Compound, Symmetry, Case, Method, Result, observed
3R-MoSSe, R3m, -, PBE+D3(BJ), computed minimum direct band gap 1.647 eV, -
O₅SbTa, I4mm, -, PBE, lowest zone-centre optic mode frequency (negative when imaginary) -152.0 cm^-1, -
Al₃GaTi₄, Pmmm, biaxially strained by +1% in the (010) plane, PBE, lattice parameter along the a axis 2.853 angstrom; cell length b 5.601 angstrom; cell length c 8.169 angstrom; calculated density 4.353 g/cm³; mean distance to the closest neighbouring atom 2.799 angstrom; shortest Ga–X distance (X in the first shell) 2.800 angstrom, -
Cu, Fm3̄m, -, r2SCAN, atomic volume 11.5 Å3/atom, volume 11.81 Å³/atom (diffraction)
HfN₄Si₂, R3m, biaxially strained by -2% in the (112̄0) plane, PBEsol, orientationally averaged effective hole mass (harmonic average) 1.030 m_0; strain energy per atom 7.490 meV per atom; mean in-plane stress (negative in compression) -5.905 GPa, -
cubic perovskite BaO₃Ru, -, 8 GPa, HSEsol, largest on-site spin moment 1.080 μB, -
HfO₄Zr, Pmmn, biaxially strained by -1.5% in the (001) plane, r2SCAN, computed electronic band gap 4.90 eV, -
As₂CCa₂Sc₂, P6̄m2, +3.6% [0001] uniaxial strain, r2SCAN, strain energy per atom 10.40 meV per atom; σ_uniaxial (tensile > 0) 3.882 GPa, -